DFT results

Task: estimate the r2SCAN result for a neutral In vacancy (site 1 of 2) in Ag12CuIn3 (space group P4/mmm) (32-atom cell).
Answer: electronic DOS in a window of about ±0.4 eV centered on the Fermi energy 0.286 states/eV per atom

Task: estimate the HSE06 result for a neutral C vacancy (next to 3 Hf and 3 Mo) in Hf4MoC3N2 (space group R-3m) (30-atom cell).
Answer: electronic DOS in a window of about ±0.4 eV centered on the Fermi energy 0.200 states/eV per atom

Task: estimate the r2SCAN result for Ag4CuIn (010) (space group Amm2) (d_slab = 4.4 Å).
Answer: computed band gap 0.00 eV

Task: estimate the HISS+SOC result for RbScTe2 (11-20) (space group P63/mmc) (d_slab = 10.6 Å).
Answer: computed Eg^dir 2.053 eV

Q: What does HSE06 give for neutral interstitial Sn in PdNi2Sn4 (space group R-3m) (periodic cell with 28 atoms)?
A: The electronic DOS in a window of about ±0.4 eV centered on the Fermi energy is 0.275 states/eV per atom.

Task: estimate the PBEsol result for SrAu2Al2 (space group P4/nmm).
Answer: electronic DOS in a window of about ±0.2 eV centered on the Fermi energy 0.436 states/eV per atom

Task: estimate the HSE06 result for the (110) surface of Ru4Pt3 (space group I4/mmm) (7.6 Å film).
Answer: vacuum work function 5.26 eV

Experimentally, MgGeN2 (Pna21) has a band gap of 4.28 eV (film, optical transmittance).
Task: estimate the PBEsol result for Sc substituting for Ge in wurtzite-derived MgGeN2 (substituted fraction x = 1/8).
Answer: computed largest gap near EF 2.713 eV and computed energy separation between the highest filled and lowest empty states 0.000 eV

Task: estimate the HSE06 result for CsRbAuP (010) (space group Ama2) (d_slab = 19.0 Å).
Answer: electron affinity 1.88 eV

Task: estimate the PBEsol result for Zr4Co3RuSi4 (space group P-1) (remark: doubtful: it relaxed to a cell whose proportions differ from the given one's by over 8%).
Answer: longitudinal sound speed in the polycrystalline material 6.915 km s⁻¹, transverse wave speed cT in a polycrystalline solid 3.949 km s⁻¹ and Debye characteristic temperature from elastic data 532.3 K

Q: What does r2SCAN give for Al substituting for Ga (site 2 of 3) in Y2IrPd3Ga4 (space group P-4m2) (substituted fraction x = 1/12)?
A: The substitution energy is -0.23 eV.

Task: estimate the PBEsol+U result for NiTaO4 (space group I41md).
Answer: net magnetization 0.17 μB/atom

Task: estimate the PBEsol result for LiTlZnSe2 (010) (space group C2/m) (d_slab = 8.3 Å).
Answer: electron affinity 3.08 eV

Task: estimate the HSE06 result for the (010) surface of CsK2Br3 (space group Immm) (6.9 Å film).
Answer: surface energy 0.08 J/m2

Task: estimate the r2SCAN+rVV10 result for Cs2PdTe2 (space group Immm).
Answer: hole eff. mass (directional harmonic avg.) 0.733 mₑ

Q: What does HSE06 give for the (110) surface of Cs2ThH2S4 (space group P-1) (6.5 Å film)?
A: The ionisation energy is 5.26 eV.

Task: estimate the r2SCAN+D3(BJ) result for ZrSeHI (space group R3m).
Answer: lattice constant a 3.685 Å, lattice parameter c 21.18 Å, D_calc 5.963 g/cm3, average nearest-neighbour interatomic distance 2.472 Å and average layer spacing d_avg 7.059 Å

Q: What does r2SCAN give for a neutral Ba vacancy in Ba2MgZn3Al4 (space group P-4m2) (relative to the pure elements, supercell of 30 atoms)?
A: The formation enthalpy is 3.40 eV.

Q: What does PET-OMat-S (machine-learned potential) give for a neutral Sr-on-Mg antisite defect (next to 8 Mg and 2 Pt) in SrMg11Pt (space group P-1) (relative to the pure elements, supercell of 26 atoms)?
A: The formation enthalpy is 1.31 eV.

Task: estimate the HSE06+D3(BJ) result for As substituting for Te in WSTe (space group P-6m2) (substituted fraction x = 1/8).
Answer: substitution energy 0.41 eV

Q: What does PBEsol give for Fe5Pt2Pd2Ni (110) (space group P4mm) (d_slab = 5.6 Å)?
A: The electronic DOS in a window of about ±0.2 eV centered on the Fermi energy is 0.936 states/eV per atom and the maximum atom-resolved spin moment is 3.174 μ_B.

Q: What does r2SCAN give for KNaHg2Br6 (space group R-3)?
A: The conduction-band effective mass is 0.56 mₑ.

Task: estimate the LDA result for NaIn2I3 (001) (space group Immm) (d_slab = 7.2 Å).
Answer: electron affinity 3.76 eV

Q: What does BEEF-vdW give for a neutral Sc vacancy (next to 8 Au) in Sc4PtAu3 (space group Pmmm) (periodic cell with 32 atoms)?
A: The electronic DOS in a window of about ±0.4 eV centered on the Fermi energy is 0.772 states/eV per atom.